C22H25Br2NO2S2Si (P-1): calculated and measured properties

Volume
- calculated, MACE-MPA-0+D3(BJ) (machine-learned potential): 11.85 Å³/atom
- calculated, rVV10: 10.74 Å³/atom
- experiment: 11.69 Å³/atom (293 K, diffraction)